Calculated properties

formula, symmetry, system, observed, method, remark, result
TiSiC2, P3m1, -, -, PET-OMAD-S (machine-learned potential), -, V/N 11.6 Å³ per atom
Cu1 Ru1 Ta2, "P4mm, #99", -, -, LDA, doubtful: it includes the strain energy of another functional's geometry, formation enthalpy -0.08 eV atom⁻¹
Ag3 Sb1, "P-3m1, #164", -, Ag3 Sb1 (phase not stated): resistivity = 108 μΩ cm, GGA-PBEsol, -, phonon-limited electrical resistivity ρc at 300 K 11.65 μΩ·cm; electron-phonon mass enhancement parameter λ 0.583; electron mean free path at 300 K 11.30 nm
WC-type MoC, -, 10 GPa, MoC (phase not stated) at ambient pressure: Debye temperature = 620 K, GGA-PBEsol, -, Debye temperature from elastic wave velocities 843.6 K
bcc V, -, (110)-plane biaxial strain: +0.75%, unstrained V (Im-3m): volume = 13.82 Å³/atom (diffraction), GGA-PBEsol, -, V/N 13.0 Å³ per atom
B20 PtAl, P213, -, -, GGA-PBEsol, -, electron-phonon mass enhancement parameter λ 0.164; electron mean free path at 300 K 17.66 nm
α-Ti, "P6₃/mmc, #194", 3 GPa, Ti (P63/mmc) at ambient pressure: volume = 17.66 Å³/atom (diffraction), GGA-PBEsol, -, V/N 16.3 Å³ per atom
B2 LiMg, Pm-3m, -, -, GGA-PBEsol, -, formation enthalpy -0.06 eV atom⁻¹
Al3PAs2, I-4m2, -, -, PET-OMAD-S (machine-learned potential), -, bulk elastic modulus 72 GPa
Ru4TiAl3, Im-3m, -, -, MACE-MPA-0 (machine-learned potential), -, formation enthalpy -0.71 eV atom⁻¹
GeSi7, R3m, -, -, GGA-PBEsol, -, V/N 20.4 Å³ per atom
rock-salt NaF, -, -, "longitudinal speed of sound = 5.666 km/s (isotropic speed), transverse speed of sound = 3.34 km/s (rock salt, polycrystal), Debye temperature = 492 K (cubic, single crystal)", PET-OMAD-S (machine-learned potential), -, longitudinal acoustic velocity (polycrystalline average) 5.621 km/s; polycrystalline shear wave velocity 3.356 km/s; Debye temperature from elastic wave velocities 475.9 K
BAl2P2As, I-4m2, -, -, PBE+D3, -, lowest ω_opt(Γ) (< 0 if imaginary) 97.58 cm⁻¹
CsCl-type MgPd, -, -, a = 3.16 Å (diffraction), r²SCAN, -, cell parameter a 3.157 Å; crystal density 6.899 g/cm3; mean nearest-neighbour (NN) spacing 2.734 Å; min. Pd–1NN distance 2.734 Å; longest Pd–neighbour distance in the first coordination sphere 2.734 Å
K1 O3 Ta1, "Pm-3m, #221", (001)-plane biaxial strain: +1.2%, "unstrained K1 O3 Ta1 (Pm-3m): volume = 12.69 Å³/atom (298 K, diffraction)", r²SCAN, -, V/N 13.0 Å³ per atom
RbBiS2, R-3m, -, -, PET-OMat-S (machine-learned potential), -, V/N 29.4 Å³ per atom